Compound & Symmetry & System & Method & Remark & Result & lab value \\
\hline
polar orthorhombic (Pca21) Hf$_{0.5}$Zr$_{0.5}$O$_2$ with Ca on 3.12% of the cation sites and compensating vacancies on 1.56% of the O sites & - & (111)-oriented film at -1% biaxial strain, single Zr$_{16}$Hf$_{15}$CaO$_{63}$ special quasirandom structure & PBEsol & not checked against measurements & lattice constant a 5.221 Å; lattice constant b 5.026 Å; lattice constant c 5.061 Å & - \\
rock salt ZnO with Cd on 25% of the cation sites & - & stress-free, one quasi-random Zn36Cd12O48 cell & r²SCAN+rVV10 & not checked against measurements & lattice constant a 4.376 Å & - \\
D019 Al$_3$La & - & - & r²SCAN & - & lattice constant a 6.725 Å; lattice constant c 4.584 Å & a = 6.667, c = 4.616 Å (hexagonal, precipitate in Ti alloy) \\
zinc blende Al0.67Sc0.33N with Gd on 12.5% of the cation sites & - & stress-free, one quasi-random Al26Sc16Gd6N48 cell & LDA & not checked against measurements & lattice constant a 4.603 Å & - \\
ZrO$_2$ (polar orthorhombic, Pca2_1) co-doped with Gd on 3.12% and Sc on 3.12% of cation sites, with charge-compensating vacancies on 1.56% of the O sublattice & - & 0 GPa, Zr$_{30}$GdScO$_{63}$ quasirandom supercell, single configuration & LDA & not checked against measurements & lattice constant a 5.214 Å; lattice constant b 5.028 Å; lattice constant c 5.054 Å & - \\
polar orthorhombic (Pca21) Hf$_{0.5}$Zr$_{0.5}$O$_2$ & - & (101)-oriented film at +2% biaxial strain, single Hf$_{16}$Zr$_{16}$O$_{64}$ special quasirandom structure & r²SCAN & not checked against measurements & lattice constant a 5.278 Å; lattice constant b 5.152 Å; lattice constant c 5.084 Å & - \\
Lu-doped wurtzite AlN with Lu on 33.3% of cation sites & - & (0001)-oriented film at +2% biaxial strain, single Al$_{32}$Lu$_{16}$N$_{48}$ special quasirandom structure & LDA & not checked against measurements & lattice constant a 3.356 Å; lattice constant c 4.922 Å & - \\
random wurtzite Al0.917Y0.083N alloy & - & - & r²SCAN & - & lattice constant a 3.170 Å; lattice constant c 5.029 Å; mean Al-N bond length 1.904 Å; mean N-Y bond length 2.188 Å & - \\
180° ferroelectric domain wall lying in the (11$\bar{2}$0) plane of wurtzite Al$_{0.083}$Ga$_{0.917}$N & - & armchair inversion domain boundary, single random configuration of 240 sites & r²SCAN+rVV10 & - & lattice constant a (of a single domain) 3.170 Å; lattice constant c (of a single domain) 5.160 Å & - \\
rock salt Al0.83Sc0.17N with In on 12.5% of the cation sites & - & stress-free, one quasi-random Al34Sc8In6N48 cell & LDA & not checked against measurements & lattice constant a 4.185 Å & - \\
rutile TiO$_2$ with 1 Ti replaced by Y and 1 by P in a supercell of 8 formula units & - & lowest-energy arrangement identified, zero stress, space group P1, ideal rutile cell setting with a ≤ b & r²SCAN+rVV10 & not checked against measurements & lattice constant a 4.625 Å; lattice constant b 4.741 Å; lattice constant c 3.019 Å; volume per formula unit 33.06 Å³; largest deviation of a cell angle from 90° 2.0 degrees & - \\
zinc blende GaN with Gd on 16.7% of the cation sites & - & stress-free, one quasi-random Ga40Gd8N48 cell & r²SCAN+rVV10 & not checked against measurements & lattice constant a 4.623 Å & - \\
rock salt-type ZnO:Cd (50% of cations) & - & 0 GPa, Zn$_{24}$Cd$_{24}$O$_{48}$ quasirandom supercell, single configuration & PBEsol & not checked against measurements; an electronic state is unsure & lattice constant a 4.509 Å & - \\
body-centered cubic Li & - & - & r²SCAN & - & lattice constant a 3.479 Å & a = 3.51 Å (298 K) \\
polar orthorhombic (Pca21) Hf$_{0.5}$Zr$_{0.5}$O$_2$ with Sc on 3.12% of the cation sites and Ta on 3.12% of the cation sites & - & 0 GPa, Hf$_{15}$Zr$_{15}$ScTaO$_{64}$ quasirandom supercell, single configuration & HSE06 & not checked against measurements & lattice constant a 5.252 Å; lattice constant b 5.039 Å; lattice constant c 5.067 Å & - \\
layered hexagonal (held flat) GaN with Ca on 16.7% of the cation sites and Hf on 16.7% of the cation sites & - & stress-free, one quasi-random Ga32Ca8Hf8N48 cell & r²SCAN & not checked against measurements & lattice constant a 3.500 Å; lattice constant c 4.693 Å & - \\
polar orthorhombic (Pca21) Hf$_{0.5}$Zr$_{0.5}$O$_2$ with Sc on 6.25% of the cation sites and compensating vacancies on 1.56% of the O sites & - & (111)-oriented film at +2% biaxial strain, single Hf$_{15}$Zr$_{15}$Sc$_2$O$_{63}$ special quasirandom structure & r²SCAN+rVV10 & not checked against measurements & lattice constant a 5.284 Å; lattice constant b 5.077 Å; lattice constant c 5.112 Å & - \\
wurtzite Al0.75Sc0.25N with Y on 16.7% of the cation sites & - & (0001) film at -3% biaxial strain, one quasi-random Al28Sc12Y8N48 cell & LDA & not checked against measurements & lattice constant a 3.235 Å; lattice constant c 5.179 Å & - \\
full-Heusler SnHfNi$_2$ & Fm$\bar{3}$m & - & RPBE & - & lattice constant a 6.339 Å & a = 6.24 Å (diffraction) \\
polar orthorhombic (Pca21) ZrO$_2$ with Ca on 3.12% of the cation sites and compensating vacancies on 1.56% of the O sites & - & (001)-oriented film at +1% biaxial strain, single Zr$_{31}$CaO$_{63}$ special quasirandom structure & r²SCAN+rVV10 & not checked against measurements & lattice constant a 5.326 Å; lattice constant b 5.115 Å; lattice constant c 5.071 Å & - \\
polar orthorhombic Pca2_1 phase of HfO$_2$ with 12.5% of its cations replaced by Al plane by plane in adjacent planes normal to its a axis and 3.12% of its O sites vacant for charge compensation & - & supercell of Hf$_{28}$Al$_4$O$_{62}$, σ$_{ij}$ = 0 for all components & PBEsol & not checked against measurements & lattice constant a 5.232 Å; lattice constant b 4.988 Å; lattice constant c 5.038 Å & - \\
wurtzite Al0.67Sc0.33N with B on 16.7% of the cation sites & - & (0001) film at +3% biaxial strain, one quasi-random Al24Sc16B8N48 cell & LDA & not checked against measurements & lattice constant a 3.295 Å; lattice constant c 4.586 Å & - \\
wurtzite Zn0.67Mg0.33O with Zr on 2.08% of the cation sites and compensating vacancies on 2.08% of the cation sites & - & stress-free, one quasi-random Zn30Mg16ZrO48 cell & PBEsol & not checked against measurements & lattice constant a 3.270 Å; lattice constant c 5.110 Å & - \\
sphalerite-structure Al$_{0.67}$Sc$_{0.33}$N:La (2.08 at.% of cations) & - & 0 GPa, Al$_{31}$Sc$_{16}$LaN$_{48}$ quasirandom supercell, single configuration & r²SCAN+rVV10 & not checked against measurements & lattice constant a 4.555 Å & - \\